DFT results

When CsBiMgSe3 (Cmcm) is calculated with r²SCANh, the calculated electronic band gap is 1.7 eV.
When monoclinic Bi₃InS₆ (P2₁/m, No. 11) is calculated with rev-vdW-DF2, the calculated electronic band gap is 1.1 eV.
We ran QSGW on monoclinic Tl₂ZrTe₃ (P2₁/m, No. 11) and found that its calculated electronic band gap is 0.7 eV.
We ran DFT-r2SCAN on perovskite SmCrO₃ (remark: 4f levels left out) and found that its calculated electronic band gap is 2.5 eV.
When cubic La₃₁Sb (Pm-3m, No. 221) is calculated with DFT-r2SCAN, the calculated electronic band gap is 0.0 eV.
We ran DD-r²SCANH with spin-orbit coupling on orthorhombic Ba₂ZnP₂ (Ibam, No. 72) and found that its calculated electronic band gap is 1.4 eV.
We ran DFT-r2SCAN on monoclinic MgHf₅N₅ (C2/m, No. 12) and found that its calculated electronic band gap is 0.0 eV.
We ran DFT-HSE06 on triclinic Mg₈Hg₃MoS₁₂ (P1, No. 1) and found that its calculated electronic band gap is 1.2 eV.
We ran DD-r²SCANH with spin-orbit coupling on AgCdInSe3 (Cm) and found that its calculated electronic band gap is 0.8 eV.
We ran DFT-HSE06 on orthorhombic Cs₂Zn₃S₄ (Ibam, No. 72) and found that its calculated electronic band gap is 4.0 eV.
We ran r²SCAN+rVV10 on Ho5BiTe5 (C2/m) (remark: 4f levels left out) and found that its calculated electronic band gap is 0.0 eV.
We ran r²SCAN+rVV10 on rhombohedral SrZrO₃ (R3m, No. 160) and found that its calculated electronic band gap is 4.0 eV.
When monoclinic Sc₂Ti₂O₇ (C2/m, No. 12) is calculated with DD-RSH-CAM, the calculated electronic band gap is 7.0 eV.
We ran r²SCANh on Lu8Bi7SiO32 (C2) and found that its calculated electronic band gap is 0.6 eV.
When Na5AuO3 (C2/m) is calculated with DFT-HSE06, the calculated electronic band gap is 3.5 eV.
When monoclinic Ba₃SeO₆ (C2/m, No. 12) is calculated with DFT-HSE06, the calculated electronic band gap is 4.5 eV.
We ran DD-r²SCANH with spin-orbit coupling on monoclinic Mg₂ZnTe₃ (Cc, No. 9) and found that its calculated electronic band gap is 3.2 eV.
When tetragonal ZnZrN₂ (I4₁/amd, No. 141) is calculated with DFT-HSE06, the calculated electronic band gap is 1.8 eV.
When AgIn4GaSe8 (P-42m) is calculated with G0W0 with spin-orbit coupling, the calculated electronic band gap is 1.5 eV.
We ran DD-RSH-CAM with spin-orbit coupling on cubic ordered Cd₀.₂₅Zn₀.₇₅Se (P-43m, No. 215) and found that its calculated electronic band gap is 2.6 eV. Experiment gives Cd0.25Zn0.75Se (alloy, F-43m) a band gap of 2.46 eV (film, 15 K, photoluminescence).
When tetragonal Sr₃CdO (P4/mmm, No. 123) is calculated with r²SCAN+rVV10, the calculated electronic band gap is 0.0 eV.
We ran DFT-HSE06 on monoclinic Ca₂Mo₃O₈ (Cm, No. 8) and found that its calculated electronic band gap is 1.6 eV.
We ran HSE06+D3 on Mg2TeCl2 (R-3m) and found that its calculated electronic band gap is 2.0 eV.
When orthorhombic CaLaGa₃O₇ (Cmm2, No. 35) is calculated with DD-r²SCANH with spin-orbit coupling, the calculated electronic band gap is 6.4 eV.
When orthorhombic BaZnS₂ (Pnma, No. 62) is calculated with DFT-HSE06, the calculated electronic band gap is 2.9 eV.
We ran DFT-HSE06 on cubic Sc₃AlO₆ (Ia-3, No. 206) and found that its calculated electronic band gap is 4.8 eV.
We ran DFT-HSE06 on cubic NaCaRhH₆ (F-43m, No. 216) and found that its calculated electronic band gap is 4.2 eV.
When hexagonal Zn₂Mn₃O₈ (P6₃mc, No. 186) is calculated with DFT-HSE06, the calculated electronic band gap is 3.0 eV.
When cubic Ag₃TaTe₄ (P-43m, No. 215) is calculated with an optimally tuned hybrid with spin-orbit coupling, the calculated electronic band gap is 2.1 eV.
When Ba5CdTa36O96 (C2) is calculated with DFT-HSE06, the calculated electronic band gap is 3.8 eV.
When Bi15ScZr16O56 (R-3m) is calculated with DFT-HSE06, the calculated electronic band gap is 4.0 eV.
We ran DFT-HSE06 on rhombohedral Ag₃BO₃ (R-3c, No. 167) and found that its calculated electronic band gap is 2.2 eV.